[EAM (force field)] W3Co2Al3 (P-62m), -1.2% equibiaxial strain in (11-20) (remark: doubtful: the cells may differ in a second way, such as a distortion that only some of them made, so their differences needn't come from the stated change): mean atomic volume = 16 Å³ per atom
[DFT (PBEsol)] Ge5Si4C (Imm2), -3% equibiaxial strain in (001): mean atomic volume = 18 Å³ per atom
[DFT (PBEsol)] TaMoIr2Co4 (Cmmm), +1.5% axial strain in the [001] direction: mean atomic volume = 13 Å³ per atom
[r2SCAN+D3(BJ)+SOC] Au5Zn3 (P4/mmm), at 20 GPa: mean atomic volume = 14 Å³ per atom
[HISS] Ni4GaSn2Sb (I4/mmm): mean atomic volume = 17 Å³ per atom
[r2SCAN+D3(BJ)] TaW2S4Se2 (P3m1), +0.75% equibiaxial strain in (0001): mean atomic volume = 20 Å³ per atom
[rVV10] romarchite (SnO): mean atomic volume = 19 Å³ per atom; vs lab value: volume = 17.48 Å³/atom (diffraction)
[DFT (r2SCAN)] Al4N2AsP (P3m1), external pressure of 10 GPa: mean atomic volume = 14 Å³ per atom